compound & space group & system & functional & result & observed \\
\hline
NdNiSb & P6$_3$mc & - & r²SCAN & density ρ 7.94 g/cm^3; density of states at the Fermi level 0.366 per eV per atom & - \\
SnMe(NMe2)2(NHiPr), 150 °C & - & - & PBE-D3 & E$_{TS}$(oxide) -0.66 eV; reaction energy on the oxide surface -0.64 eV; log₁₀ of the oxide selectivity S$_{oxide}$ 4.61; log₁₀ of the exposure needed for conformal coating of the hole (Pa·s) 1.51; log₁₀ of the coated fraction of the slower-reacting surface -0.11 & - \\
NiGaSb & R-3m & - & r²SCAN & density ρ 7.09 g/cm^3; energy of cohesion 3.53 eV atom⁻¹; density of states at the Fermi level 0.382 per eV per atom & - \\
Pt/Ru(0001) surface (T = 250 °C, p = 100 Pa) & - & - & RPBE & minimum exchange energy with the second layer 0.93 eV; activation energy for O + H 0.73 eV; OH + H activation energy (E$_a$) 0.31 eV & - \\
BaLaGa(0 1 0) surface & Cmcm & - & r2SCAN+rVV10 & E$_{surf}$ 0.32 J/m^2 & - \\
Se–Ga defect in Si (thickness 8 µm, doping 3e14 cm⁻³) & - & - & drift-diffusion with capture rates from HSE06-corrected PBE levels and PBE couplings & log₁₀ of the current density under dark conditions -19.4 A/cm² & - \\
Pr2FeCoSi6 & Amm2 & - & r²SCAN & density ρ 5.69 g/cm^3; E$_{hull}$ (compound itself excluded from the hull) 39 meV atom⁻¹; density of states at the Fermi level 0.30 per eV per atom & - \\
LiSiBO4 & C2221 & - & r²SCAN & calculated minimum direct band gap 7.26 eV & - \\
SmPt2B2C & I4/mmm & compare: mixture & RPBE against the same mixture & RPBE energy relative to the mixture of competing phases 56 meV atom⁻¹ & - \\
Na$_2$Y$_8$Au$_9$ & I4/mmm & - & r2SCAN+rVV10 & net magnetic moment μ 0.00 μB/atom & - \\
LaAl2 & P4/nmm & - & r²SCAN & E$_f$ -0.46 eV atom⁻¹ & LaAl2 (Fd-3m): formation enthalpy = -150.7 kJ/mol \\
ThCr2Si2-type Co$_{2}$Si$_{2}$Sm & - & - & r²SCAN & density ρ 7.23 g/cm^3; E$_{hull}$ (compound itself excluded from the hull) -88 meV atom⁻¹; density of states at the Fermi level 0.46 per eV per atom & - \\
Ag$_9$GaTe$_2$S$_4$ & P2$_1$3 & - & r2SCAN+rVV10 & net magnetic moment μ 0.00 μB/atom & - \\
dysprosium vanadate & P6$_2$22 & - & GGA-PBEsol & volume per atom 15.6 Å³ per atom & DyVO4 (I41/amd): volume = 13.42 Å³/atom (diffraction) \\
BeWN2 & P63/mmc & - & r²SCAN & calculated minimum direct band gap 1.77 eV & - \\
LaIr$_2$B$_2$C & I4/mmm & - & r²SCAN & volume per atom 13.1 Å³ per atom & - \\
AgCuO$_2$(10-12) surface & P6$_3$/mmc & - & r²SCAN & E$_{surf}$ 0.96 J/m^2 & - \\
zirconium silicon telluride & P4/nmm & - & r²SCAN & E$_f$ -0.90 eV atom⁻¹ & - \\
BaGe & Cmcm & - & r2SCAN+rVV10 & E$_f$ -0.74 eV atom⁻¹ & - \\
Si$_3$As$_2$I$_3$ & P-3 & - & HSE06+D3 & E$_f$ -0.21 eV atom⁻¹ & - \\
In4TiGe3O14 & R-3m & - & HSE & calculated minimum direct band gap 3.11 eV & - \\
cesium tin fluoride & R3m & - & r2SCAN+rVV10 & calculated VBM–CBM gap 3.50 eV & - \\
bimetallic Pd/Pt(111) surface subjected to +2% strain at a temperature of 200 °C & - & - & RPBE & minimum exchange energy with the second layer -0.02 eV; energy of CO adsorption -1.55 eV & - \\
lithium zinc silicate & Pc & - & r²SCAN & volume per atom 10.2 Å³ per atom & - \\